Ni₁₂AlAgCu₂ (P1̄, No. 2) (biaxial ε∥ = +1.5%, (010) plane) was studied in r2SCAN, where its volume per atom equals 11.3 Å³/atom.
Within r2SCAN+rVV10, Ti₇Ni₆ (R3̄m, No. 166) (biaxial ε∥ = -0.75%, (0001) plane) is found to have a volume per atom of 13.2 Å³/atom.
AuInGeSe₄ (I4̄, No. 82) was studied in HSE06, where its volume per atom equals 26.4 Å³/atom.
Within PET-OMat-S (machine-learned potential), AuAg6 (R-3m) is found to have a volume per atom of 17.9 Å³/atom.
MnGa₄ (Im3̄m, No. 229) was studied in rVV10 (remark: not the ground state), where its volume per atom equals 17.9 Å³/atom.
ZnPb2S2Se (C2) was studied in LDA, where its volume per atom equals 23.5 Å³/atom.
Within r2SCAN, Na₂LaYS₄ (P2/m, No. 10) is found to have a volume per atom of 24.0 Å³/atom.
CoAuSn (I4/mmm, No. 139) (at p = 3 GPa) was studied in r2SCAN, where its volume per atom equals 16.7 Å³/atom.
Within OFR2, Hf₄GaGeB₂ (P6̄m2, No. 187) is found to have a volume per atom of 16.9 Å³/atom.
Within HSE06, Ga₂TeSe₄ (I4/m, No. 87) (uniaxial strain ∥ [001]: -1%) is found to have a volume per atom of 27.0 Å³/atom.
Within HSE06, Y₆In₃O₂ (I4/mmm, No. 139) is found to have a volume per atom of 24.6 Å³/atom.
Within PET-OMAD-S (machine-learned potential), BaSr3Zr4O12 (P-42m) (-0.5% biaxial strain in the (001) plane) is found to have a volume per atom of 13.8 Å³/atom.
Sc4PtNi2Al (R-3m) was studied in PBEsol, where its volume per atom equals 16.8 Å³/atom.
Within PET-OMat-S (machine-learned potential), SnSiC₄P₈ (P4̄3m, No. 215) is found to have a volume per atom of 63.9 Å³/atom.
CaIn₂As₂ (P6₃/mmc, No. 194) was studied in optB88-vdW, where its volume per atom equals 27.7 Å³/atom.
In experiments on C7H13ClN2O5 (P21/c), the volume is 9.60 Å³/atom (293 K, diffraction). Within rVV10, C7H13ClN2O5 (P21/c) is found to have a volume per atom of 9.0 Å³/atom.
Sc₂CuGe₃ (P6̄m2, No. 187) was studied in LDA, where its volume per atom equals 16.2 Å³/atom.
ZnWSe4 (P2/c) was studied in PBEsol, where its volume per atom equals 21.9 Å³/atom.
InAl₅As₃Sb₃ (P3m1, No. 156) was studied in PBEsol, where its volume per atom equals 26.9 Å³/atom.
Within r2SCAN, CdSn₄Te₅ (I4/mmm, No. 139) is found to have a volume per atom of 31.4 Å³/atom.
Within MACE-MPA-0 (machine-learned potential), Ta₂Co₃Si (P6₃/mmc, No. 194) is found to have a volume per atom of 12.8 Å³/atom.
Within r2SCAN+D3(BJ), SnH₇N₃O₃ (P2₁/c, No. 14) is found to have a volume per atom of 10.8 Å³/atom.
Sr₂Pb₂SiGe (Imma, No. 74) was studied in MACE-MPA-0 (machine-learned potential), where its volume per atom equals 30.9 Å³/atom.
Within r2SCAN, LaZrNO₂ (I2₁2₁2₁, No. 24) is found to have a volume per atom of 14.2 Å³/atom.